We ran PBE+U on Mn9Y4O17 [P1] and found that its net magnetic moment is 0.2 μB per atom.

When CuInO [Aem2] is calculated with GGA-PBEsol, the density of states within about 0.4 eV of the Fermi level is 0.191 states/eV per atom.

We ran GGA-PBE on MnFeCo2Ni4 [C2/m] (-3.6% uniaxial strain along [001], other dimensions held) and found that its density of states within about 0.2 eV of the Fermi level is 1.012 states/eV per atom, its spin polarisation near the Fermi level is -2.70 % and its largest spin moment on one atom is 2.735 μB.

When β-pyrochlore Os2CsO6 (+3% equibiaxial strain in (001), other strain components zero) is calculated with r2SCAN meta-GGA, the calculated band gap is 0.0 eV. Experiment gives unstrained Os2CsO6 (β-pyrochlore, Fd-3m) a band gap of 0 eV (a metal, no gap).

We ran GFN1-xTB (tight binding) on ordered GaP0.5As0.5 [P3m1] (in the In2PAs lattice) (remark: without LO-TO splitting) and found that its highest zone-center phonon frequency is 228 cm⁻¹.

We ran PW91 on GaP (+1% (110) biaxial strain) and found that its lowest optical phonon at the zone centre (negative if imaginary) is 343.4 cm⁻¹.

We ran AM05 on Hf3Si2 [P6_3/mmc] and found that its density of states within about 0.2 eV of the Fermi level is 0.563 states/eV per atom.

We ran AM05 on AlCr2B2 [Cmmm] (remark: doubtful: it includes the strain energy of another functional's geometry) and found that its formation energy is -0.5 eV per atom.

When LiBS2 [R3m] is calculated with AM05, the mean electron effective mass is 0.45 electron masses.

We ran GGA-PBEsol on body-centered tetragonal C and found that its elastic constant C33 is 1219 GPa, its elastic constant C44 is 453.4 GPa, its Poisson's ratio (Hill average) is 0.121, its Vickers hardness (empirical estimate) is 63.95 GPa, its longitudinal speed of sound in a polycrystal is 17.08 km/s and its transverse speed of sound in a polycrystal is 11.22 km/s. Measurements on C (cubic, Fd-3m) find a transverse speed of sound of 12.31 km/s (298 K, quasi-isotropic). Measurements on C (diamond, Fd-3m) find a Poisson's ratio of 0.07 (298 K), a Vickers hardness of 7000 kgf/mm² and a longitudinal speed of sound of 18.21 km/s (derived from measured elastic constants).

We ran GGA-PBEsol on Ru [Fm-3m] and found that its elastic constant C44 is 277.3 GPa, its Poisson's ratio (Hill average) is 0.247, its longitudinal speed of sound in a polycrystal is 7.051 km/s, its transverse speed of sound in a polycrystal is 4.087 km/s and its elastic Debye temperature is 569.0 K. In experiments on Ru (A3, P63/mmc), the Debye temperature is 580 K. In experiments on Ru (hcp, P63/mmc), the Poisson's ratio is 0.25, the longitudinal speed of sound is 6530 m/s, or 6.53 km/s (293 K) and the transverse speed of sound is 3740 m/s, or 3.74 km/s.

When rocksalt LiI is calculated with HSE06@PBE, the calculated band gap is 5.3 eV. Experiment gives it a band gap of 5.9 eV.

When GaMo6As [Pm-3] (+2% (001) biaxial strain) is calculated with GGA-PBE (remark: doubtful), the density of states within about 0.2 eV of the Fermi level is 0.496 states/eV per atom.

When CdPbSSe [R3m] (+3% equibiaxial strain in (11-20), other strain components zero) is calculated with PET-OMAD-S (machine-learned potential), the energy relative to the unstrained cell is 17.10 meV/atom and the mean in-plane stress, positive in tension is 3.506 GPa.

When a two-dimensional structure of SnGe5Te3Se3 is calculated with GGA-PBEsol, the hole mass (harmonic mean over directions) is 0.151 m_e.

We ran PET-OMat-S (machine-learned potential) on 8H-SiC (+3% (10-10) biaxial strain) and found that its volume is 11 Å³ per atom. Measurements on unstrained SiC (8-layer polytype, P63mc) find a volume of 10.34 Å³/atom (diffraction).

We ran DFT-LDA on cubic ZrO2 and found that its volume is 11 Å³ per atom. As measured, it has a volume of 11.34 Å³/atom (diffraction).

When ZrPtSi2 [Pmma] (on the lattice of TiPtSi2) is calculated with GGA-PBE, the density of states within about 0.2 eV of the Fermi level is 0.523 states/eV per atom.

We ran GGA-PBEsol on Se [Pmma] (-1.2% (100) biaxial strain) and found that its longest distance from Se to its first shell of neighbours is 2.959 Å and its strain normal to the (100) plane is 1.639 %.

When ZrHf2Ge3N8 [P1] is calculated with GGA-PBE, the calculated smallest direct gap is 2.350 eV.

When Cu3Co [Cmmm] is calculated with GGA-PBE, the density of states within about 0.2 eV of the Fermi level is 0.687 states/eV per atom, the mean Fermi velocity is 3.464 10⁵ m/s, the spin polarisation near the Fermi level is -53.10 % and the largest spin moment on one atom is 1.403 μB.

When a two-dimensional structure of GeBi2STe3 is calculated with HSE06 hybrid DFT (remark: doubtful), the ionization potential is 5.5 eV.

When Y2GeO5 [C2/c] (-0.8% (001) biaxial strain) is calculated with GGA-PBE, the energy relative to the unstrained cell is 1.213 meV/atom and the mean in-plane stress, positive in tension is -1.543 GPa.

When ordered AlP0.5Sb0.5 [R3m] (-0.8% (0001) biaxial strain) is calculated with PET-MAD-S 1.6 (machine-learned potential), the volume is 24 Å³ per atom.

We ran GGA-PBEsol on CoNi3Al4 [P4/mmm] (at 1.5 GPa) and found that its change in volume is -0.826 %.

We ran GGA-PBEsol on β′-ZnAu (-2.4% (001) biaxial strain) and found that its lowest optical phonon at the zone centre (negative if imaginary) is 140.2 cm⁻¹.

When ThO2 [Fm-3m] (+1% (001) biaxial strain) is calculated with PBEsol+D3(BJ)-ATM, the static dielectric constant is 20. When unstrained ThO2 (Fm-3m) is measured, the static permittivity is 18.9 (298 K, at 300 kHz).

We ran rev-vdW-DF2 on ordered W0.5Mo0.5O3 [P2_1/m] (+2% (001) biaxial strain) and found that its longest distance from W to its first shell of neighbours is 2.121 Å and its strain normal to the (001) plane is -2.868 %.

We ran GGA-PBEsol on ordered Sn0.25Si0.75C [P-43m] ([111] axis strained uniaxially by +0.8%) and found that its volume is 12 Å³ per atom.

When rock-salt HfN [Fm-3m] is calculated with rev-vdW-DF2, the elastic constant C44 is 128.0 GPa, the Poisson's ratio (Hill average) is 0.248, the longitudinal speed of sound in a polycrystal is 5.995 km/s, the transverse speed of sound in a polycrystal is 3.471 km/s and the elastic Debye temperature is 508.6 K. When it is measured, the C44 is 150 GPa (295 K, neutron scattering), the Poisson's ratio is 0.25 (cubic) and the Debye temperature is 421 K (B1, calorimetric, computed per mole of metal atoms, not per mole of all atoms, low-temperature specific heat).

We ran GW (G₀W₀@PBE) on Mo2ZrO8 [P-3m1] and found that its calculated smallest direct gap is 5.014 eV.

When cubic perovskite TaNaO3 is calculated with r²SCAN+D3(BJ)-ATM+SOC, the mean electron effective mass is 0.42 electron masses.